First-principles data

intermetallic Cu8Ga in #139 / r2SCAN / cell volume per atom: 12 Å^3/atom
NaLuS2 (sodium lutetium sulfide) in #166, (0001) in-plane biaxial strain of -1.5% / r2SCAN / cell volume per atom: 21 Å^3/atom; vs measured: unstrained NaLuS2 (R-3m): volume 21.49 Å³/atom (293 K, diffraction)
Hf2S (hafnium sulfide) in #194 / PBEsol / cell volume per atom: 19 Å^3/atom
In4GaPAs4 in #44, [010] axis strained uniaxially by -1.6% / HSE06 / cell volume per atom: 27 Å^3/atom
CdHgO2 (cadmium mercury oxide) in #194 / MS2 / cell volume per atom: 17 Å^3/atom; vs measured: CdHgO2 (C2/m): volume 15.04 Å³/atom (diffraction)
intermetallic Ti3Pd5 in #123, (001) in-plane biaxial strain of +3% / N12 / cell volume per atom: 16 Å^3/atom
CdGa4P4Se in #160, [0001] axis strained uniaxially by +0.5% / PBEsol / cell volume per atom: 21 Å^3/atom
In2AlP2As in #8 / HSE06 / cell volume per atom: 25 Å^3/atom
intermetallic Ta2InAl in #119 / rev-vdW-DF2 / cell volume per atom: 18 Å^3/atom
YGaH6 in R-3m, +2% biaxial strain in the (0001) plane / PET-OMAD-S (machine-learned potential) / cell volume per atom: 8 Å^3/atom
SnPbGe3Si3 in #6, (001) in-plane biaxial strain of +1.6% / GFN1-xTB (tight binding) / cell volume per atom: 27 Å^3/atom
AuPS2 in Pm, +2% biaxial strain in the (100) plane / HSE06+D3 / cell volume per atom: 24 Å^3/atom
ZnHg2Te3 (zinc mercury telluride) in #119 / r2SCAN+D3(BJ) / cell volume per atom: 32 Å^3/atom
LiAg2NbSe3S in #8 / HSE06 / cell volume per atom: 30 Å^3/atom
cubic MgO2, [001] axis strained uniaxially by -1.5% / PBEsol / cell volume per atom: 9 Å^3/atom
Ti3TeSe5 in #157 / r2SCAN+D3(BJ) / cell volume per atom: 23 Å^3/atom